Computed values

Compound; Space group; System; Functional; Remark; Result; experimental value
HfMoN2; P4/mmm; on the lattice of HfZrN2; DFT-r2SCAN; -; lowest optical phonon at the zone centre (negative if imaginary) -111.6 cm⁻¹; -
TaTiRu2Co2; Imm2; -1.5% biaxial strain in the (010) plane; DFT-r2SCAN; -; "density of states within about 0.2 eV of the Fermi level 1.153 states/eV per atom; energy relative to the unstrained cell 8.104 meV/atom; mean in-plane stress, positive in tension -6.155 GPa"; -
GeSi3C3Sn; P3m1; -1% biaxial strain in the (0001) plane; rev-vdW-DF2; -; "lattice constant a 3.186 Å; lattice constant c 25.48 Å; density 4.622 g/cm³; mean distance to the nearest neighbour 1.998 Å; shortest distance from Sn to its first shell of neighbours 2.048 Å; longest distance from Sn to its first shell of neighbours 2.265 Å"; -
Ta2NbN3; R32; -0.8% biaxial strain in the (10-10) plane; SevenNet-l3i5 (machine-learned potential); -; volume 10.9 Å³/atom; -
CoPt2NiV4; Pm; -; DFT-PBE; -; "density 11.09 g/cm³; mean distance to the nearest neighbour 2.566 Å; lattice constant a 4.652 Å; lattice constant b 4.257 Å; lattice constant c 5.379 Å; β of the conventional cell 90.42 °"; -
gallium phosphide; R-3m; -; PBE0@PBE; -; computed band gap 2.11 eV; GaP (F-43m): band gap 2.2 eV (p-type)
AgAuNi2F6; Cmcm; -; PBE+U; -; formation energy -1.70 eV/atom; -
HFeO2; Pnma; -; DFT-PBEsol; -; volume 7.1 Å³/atom; HFeO2 (Cmc21): volume 9.31 Å³/atom (diffraction)
Ge4SSeTe2; Pm; -2.4% biaxial strain in the (001) plane; r²SCAN+rVV10; -; "lattice constant a 4.528 Å; lattice constant b 3.833 Å; lattice constant c 11.30 Å; density 5.562 g/cm³; mean distance to the nearest neighbour 2.582 Å; shortest distance from Te to its first shell of neighbours 2.703 Å"; -
BiGaN2; R-3m; -; PET-MAD-S 1.6 (machine-learned potential); -; bulk modulus 181 GPa; -
Cr2Fe2C; P4/mmm; -; MACE-MPA-0 (machine-learned potential); -; "elastic constant C44 94.88 GPa; Poisson's ratio (Hill average) 0.261; longitudinal speed of sound in a polycrystal 6.821 km/s; transverse speed of sound in a polycrystal 3.880 km/s; elastic Debye temperature 583.8 K"; -
ordered Sn0.375Ge0.625; Cm; -; DFT-PBEsol; -; "lattice constant a 15.72 Å; lattice constant b 4.229 Å; lattice constant c 7.333 Å; density 5.520 g/cm³; mean distance to the nearest neighbour 2.559 Å; β of the conventional cell 117.4 °"; -
Ga3N2P; P3m1; -; DFT-PBEsol; -; formation energy -0.31 eV/atom; -
WTeO6; P4/mmm; at 3 GPa; DFT-PBEsol; -; "lattice constant a 3.781 Å; lattice constant c 7.547 Å; density 6.271 g/cm³; mean distance to the nearest neighbour 1.888 Å; mean distance from the Te site to its 6 nearest neighbours 1.890 Å"; -
manganese diboride; P6/mmm; -; DFT (LDA); -; computed band gap 0.00 eV; band gap 0 eV (a metal, no gap)
Sc3Ga2N5; I4/mmm; on the lattice of Sc3In2N5; DFT-PBE; -; "mean distance to the nearest neighbour 2.209 Å; mean distance from the Ga site to its 6 nearest neighbours 2.260 Å"; -
Mg3CoF8; Cmmm; +1% biaxial strain in the (100) plane; DFT-PBEsol; -; net magnetic moment 0.25 μB/atom; -
zinc blende iron mononitride; -; -2.4% biaxial strain in the (001) plane; PET-MAD-S 1.6 (machine-learned potential); without LO-TO splitting; highest zone-center phonon frequency 683 cm-1; -
YInGeSiO7; P1; -1% biaxial strain in the (001) plane; PET-OMat-S+D3(BJ) (machine-learned potential); -; volume 13.0 Å³/atom; -
GeBiGaSe4; I-4m2; -; DFT-r2SCAN; -; density of states at the Fermi level 0.177 states/eV per atom; -
ordered MgS0.5Se0.5; P-4m2; -; DFT-PBE; -; computed band gap 2.75 eV; -
Sr5Hg4Al; P4/mmm; -; PBE+rVV10L; -; computed band gap 0.00 eV; -
HfWSbP; Imm2; -; DFT-PBE; doubtful; density of states within about 0.2 eV of the Fermi level 0.160 states/eV per atom; -
orthorhombic copper(II) selenide; -; +1.6% biaxial strain in the (001) plane, other dimensions held; DFT-PBEsol; -; "density of states within about 0.4 eV of the Fermi level 0.385 states/eV per atom; energy relative to the unstrained cell 5.256 meV/atom"; -
Ga2Al4As3Sb3; Cm; -; DFT-PBEsol; -; "shortest distance from Sb to its first shell of neighbours 2.606 Å; longest distance from Sb to its first shell of neighbours 2.666 Å"; -
InGa2AlP4; Cm; +1% biaxial strain in the (010) plane; DFT-PBE; -; "lattice constant a 13.30 Å; lattice constant b 3.944 Å; lattice constant c 6.959 Å; density 3.743 g/cm³; mean distance to the nearest neighbour 2.413 Å; shortest distance from P to its first shell of neighbours 2.375 Å"; -
BaIn2SbP; P6_3mc; -; DFT-PBE; without LO-TO splitting; highest zone-center phonon frequency 222 cm-1; -
CoFe3; P4/mmm; -; revPBE; -; "density of states within about 0.2 eV of the Fermi level 0.509 states/eV per atom; mean Fermi velocity 3.790 10⁵ m/s; spin polarisation near the Fermi level -16.80 %; largest spin moment on one atom 2.612 μB"; -
CrNiB3; Cmcm; -; DFT-PBE; -; volume 7.8 Å³/atom; -
anti-CdI2-type ditungsten carbide; -; +0.8% biaxial strain in the (0001) plane; DFT-r2SCAN; -; "density of states within about 0.2 eV of the Fermi level 0.442 states/eV per atom; mean Fermi velocity 7.164 10⁵ m/s; energy relative to the unstrained cell 2.250 meV/atom; mean in-plane stress, positive in tension 3.501 GPa"; -
PbZn5S6; P3m1; -; DFT-PBE; -; volume 22.3 Å³/atom; -
stishovite (silica); -; at 2 GPa; PBE+D3; -; computed band gap 5.52 eV; SiO2 (P42/mnm) at ambient pressure: optical gap 8.75 eV (single crystal, 290 K, optical absorption threshold)